DFT results

Within GGA-PBEsol, intermetallic TiAgIr2 (space group P4/mmm) (on the lattice of TiAgAl2) is found to have a basal-plane ρλ of 9.115 10⁻¹⁶ Ω m² and a ρ0 × λ (∥ c) of 15.02 10⁻¹⁶ Ω m².

Within r2SCAN+rVV10, α-B (space group R-3m) (-3% biaxial strain in the (0001) plane) is found to have a theoretical band gap of 1.00 eV. Experimentally, unstrained B (phase not stated) has a band gap of 1.5 eV (approximate).

zinc-blende SiGe (space group F-43m) (+1% biaxial strain in the (001) plane) was studied in BLYP, where its theoretical band gap equals 0.51 eV. In the lab, Si0.5Ge0.5 (alloy, amorphous) shows an optical gap of 1.43 eV (film, hydrogenated a-Si,Ge:H, about 50 at.% Ge, magnetron sputtered, Tauc plot).

Within LDA, ZnTe (space group F-43m) is found to have a theoretical band gap of 1.29 eV. Experimentally, it has a band gap of 2.25 eV (cubic, 300 K).

ZrNb2C3 (zirconium niobium carbide) (space group P-3m1) was studied in PET-MAD-S 1.6 (machine-learned potential), where its cell volume per atom equals 11.8 Å³ per atom.

Within GGA-PBE, intermetallic TaAgCo2 (space group P4/mmm) is found to have a minimum optical phonon frequency ω_min at the Γ point (imaginary modes negative) of 96.59 cm⁻¹.

Within PBEsol+D3, Ca2ZnP2 (calcium zinc phosphide) (space group I4/mmm) is found to have a cell volume per atom of 24.2 Å³ per atom.

Within GGA-PBEsol, zinc blende ZnS (space group F-43m) is found to have a ρ of 4.224 g/cc, an average nearest-neighbor distance ⟨dNN⟩ of 2.317 Å, a lattice parameter along the a axis of 5.351 Å and an average of the 4 shortest interatomic distances from the S site of 2.317 Å. As measured, ZnS (F-43m) has a density of 4.087 g/cm³ (cubic, 298 K) and a = 5.409 Å (β, 300 K).

Cs2PbCl6 (cesium hexachloroplumbate(IV)) (space group Fm-3m) (+1.2% biaxial strain in the (001) plane) was studied in HSE, where its theoretical minimum direct band gap equals 2.550 eV.

Within GGA-PBE, bcc niobium (-3% uniaxial strain along [110], other dimensions held) is found to have a D(E) averaged from about 0.2 eV below to about 0.2 eV above EF of 1.481 states/eV per atom and an average electron speed at the Fermi level of 5.674 10⁵ m/s.

intermetallic TiAg3 (space group P4/mmm) was studied in EAM (force field), where its compression modulus equals 103 GPa.

LaAlSi (lanthanum aluminum silicide) (space group P-6m2) was studied in GGA-PBE, where its theoretical band gap equals 0.00 eV.

Within GGA-PBEsol, intermetallic LaIr2 (space group Fd-3m) (remark: doubtful) is found to have a λep of 0.259.

Within rev-vdW-DF2, GaAlP2 (gallium aluminum phosphide) (space group P3m1) (+2% biaxial strain in the (0001) plane, other dimensions held) is found to have an E_strained − E_unstrained of 9.891 meV per atom and a mean in-plane stress σ∥ (positive = tensile) of 3.772 GPa.

RuIrGeTi (space group P4mm) was studied in AM05, where its ΔEf equals -0.51 eV atom⁻¹.

C15 CaPt2 (space group Fd-3m) was studied in r²SCAN, where its λep equals 0.543 and its electron mean free path at room temperature equals 4.879 nm.

KMgH3 (potassium magnesium hydride) (space group Pm-3m) was studied in LDA, where its theoretical minimum direct band gap equals 4.404 eV.

Within PBE+D3(BJ), MgHgS2 (magnesium mercury sulfide) (space group P-4m2) (-3% uniaxial strain along [001], other dimensions held) is found to have a hole conductivity effective mass (directional harmonic mean) of 0.352 m₀, an E_strained − E_unstrained of 4.190 meV per atom and a tension-positive uniaxial stress of -1.894 GPa.

Within GGA-PBE, Nb2AsP (space group P-6m2) is found to have a ΔEf of -0.86 eV atom⁻¹.

LiNbO2 (space group P63/mmc) (-0.75% biaxial strain in the (0001) plane) was studied in GW (G0W0 from PBE), where its theoretical minimum direct band gap equals 2.510 eV.

BaS3 (barium trisulfide) (space group P-42_1m) was studied in GW (G0W0 from PBE), where its theoretical band gap equals 2.60 eV. Experimentally, BaS3 (P-421m) has a band gap of 2.6 eV (film, 295 K, optical transmission).

Within GGA-PBEsol, hexagonal titanium diboride is found to have a ΔEf of -1.13 eV atom⁻¹. When TiB2 (P6/mmm) is measured, the formation enthalpy is -323.9 kJ/mol.

alpha-Ti (space group P63/mmc) was studied in LDA, where its basal-plane ρλ equals 12.27 10⁻¹⁶ Ω m² and its ρ0 × λ (∥ c) equals 9.719 10⁻¹⁶ Ω m².

Within GGA-PBEsol, MoVC2 (molybdenum vanadium carbide) (space group R3m) (remark: without LO-TO splitting) is found to have a highest Γ-point phonon frequency of 648 cm⁻¹.